Calculated properties

| crystal | symmetry | case | functional | remark | highest zone-center phonon [cm-1] | experiment |
|---|---|---|---|---|---|---|
| Na₃H₂F | No. 71 | - | PBE0-1/3+SOC | without LO-TO splitting | 863 | - |
| Mo₂SiP | No. 31 | - | PET-MAD-S 1.6 (machine-learned potential) | without LO-TO splitting | 435 | - |
| SrRuTeO6 | P312 | at 10 GPa | r2SCAN | without LO-TO splitting | 717 | - |
| wurtzite SiGe | P63mc | - | GFN1-xTB (tight binding) | without LO-TO splitting | 333 | Si0.5Ge0.5 (diamond-type random alloy, Fd-3m): highest zone-centre phonon = 490 cm⁻¹ (film, 300 K, Raman scattering) |
| In2Ga2AlAs5 | Imm2 | - | GFN1-xTB (tight binding) | without LO-TO splitting | 372 | - |
| Ba₂SrPbPt₂O₆ | No. 8 | - | r2SCAN | without LO-TO splitting | 584 | - |
| WRh₃ | No. 194 | - | PBEsol | without LO-TO splitting | 254 | - |
| Ti4Pt4Pb3Si | Amm2 | - | PBEsol | without LO-TO splitting | 323 | - |
| TaRh₂Ni | No. 123 | - | r2SCAN | without LO-TO splitting | 237 | - |
| TiNi4Pt | F-43m | - | EAM (force field) | without LO-TO splitting | 437 | - |
| Cd₅Cu | No. 47 | - | HSE06 | without LO-TO splitting | 141 | - |
| ruthenium | No. 166 | - | HSE06 | without LO-TO splitting | 282 | - |
| ZrPd₂Ag | No. 139 | - | MACE-MPA-0 (machine-learned potential) | without LO-TO splitting | 170 | - |
| Ga5P4Sb | Cm | - | PBEsol | without LO-TO splitting | 372 | - |
| BeHg₃S₄ | No. 121 | - | PBEsol | without LO-TO splitting | 506 | - |
| Zn₂ZrO₄ | No. 55 | - | PBEsol | without LO-TO splitting | 670 | - |
| LaPt₅P | No. 123 | - | PET-OMat-S (machine-learned potential) | without LO-TO splitting | 288 | - |
| monoclinic barium metaplumbate perovskite | - | lattice fixed to that of SrPbO₃ | r2SCAN | without LO-TO splitting | 638 | - |
| ordered ZrTa₀.₅Nb₀.₅Ge | No. 71 | (001) in-plane biaxial strain of +3%, no out-of-plane cell relaxation | r2SCAN | without LO-TO splitting | 240 | - |
| Ba₂SrW₂O₉ | No. 166 | under +2.25% shear between [11̄00] and [0001] | r2SCAN | without LO-TO splitting | 885 | - |
| Ba4Pt2ZnCuSb4 | Imm2 | -3% uniaxial strain along [001] | PET-OMat-S (machine-learned potential) | without LO-TO splitting | 186 | - |
| Cs2PdH3Cl | Amm2 | - | PBEsol | without LO-TO splitting | 2001 | - |
| ordered Zn₀.₅Hg₀.₅Se₀.₇₅Te₀.₂₅ | No. 156 | - | Stillinger-Weber (force field) | without LO-TO splitting | 311 | - |
| Ir₃Ga₂Al | No. 123 | - | r2SCAN | without LO-TO splitting | 379 | - |
| Mo₂Ru₃Ni | No. 187 | - | SevenNet-l3i5 (machine-learned potential) | without LO-TO splitting | 235 | - |
| BaCuGe₃ | No. 107 | - | PET-OMat-S (machine-learned potential) | without LO-TO splitting | 194 | - |
| NaICl₂ | No. 15 | under biaxial strain of +2% in the (001) plane | HSE06 | without LO-TO splitting | 270 | - |
| V₂Se | No. 129 | - | HSE06+D3(BJ) | without LO-TO splitting | 360 | - |
| Cd₅Hg₂S₆Se | No. 44 | +1% [100] uniaxial strain | PET-OMat-S (machine-learned potential) | without LO-TO splitting | 266 | - |
| La₂PtAl₃ | No. 166 | - | MACE-MPA-0 (machine-learned potential) | without LO-TO splitting | 259 | - |
| AlAsSiSe | No. 156 | -1% [112̄0] uniaxial strain | rVV10 | without LO-TO splitting | 477 | - |
| HfRuNiZn | No. 47 | - | PBEsol | without LO-TO splitting | 245 | - |